At the GW (G₀W₀@PBE) level, HgBe₃S₂Se₂ [#25] (+1.6% biaxial strain in the (001) plane) shows a calculated direct band gap of 2.532 eV. According to r2SCANh, MgCuP [#216] has a calculated direct band gap of 1.779 eV. According to HSE12s, AlGaTe3 [Cc] (+1% biaxial strain in the (100) plane) has a calculated direct band gap of 1.390 eV, an elastic strain energy of 1.099 meV atom⁻¹ and a mean biaxial stress (tension positive) of 0.526 GPa. According to HSE, chalcopyrite zinc silicon nitride (+3% biaxial strain in the (110) plane, other dimensions held) has a calculated direct band gap of 4.463 eV, an elastic strain energy of 28.41 meV atom⁻¹ and a mean biaxial stress (tension positive) of 13.88 GPa. According to HSE, SnSi₅ [#119] (at 4.5 GPa) has a calculated direct band gap of 0.864 eV. At the HSE level, Li₉NSe₃ [#221] (on the lattice of Li9NS3) shows a calculated direct band gap of 3.176 eV. According to HSE12, KRhSe₂ [#160] (+1.5% biaxial strain in the (0001) plane) has a calculated direct band gap of 2.215 eV, an elastic strain energy of 4.515 meV atom⁻¹ and a mean biaxial stress (tension positive) of 2.086 GPa. At the GLLB-SC level, CaMg₂Sb₂ [#164] (+2% biaxial strain in the (0001) plane) shows a calculated direct band gap of 1.980 eV. According to DFT-LDA, LiTlZrF6 [P312] (+3% biaxial strain in the (0001) plane) has a calculated direct band gap of 5.402 eV. At the SOGGA11 level, SrHfO3 [R-3] shows a calculated direct band gap of 5.614 eV. Experiment gives SrHfO3 (Pnma) a band gap of 6.1 eV (film, spectroscopic ellipsometry). At the r2SCAN+SOC level, BaMgAsBr [#129] shows a calculated direct band gap of 1.703 eV. According to GGA-PBEsol, ordered Ga₀.₄Al₀.₆As [#8] (-1.6% uniaxial strain along [100]) has a calculated direct band gap of 1.212 eV.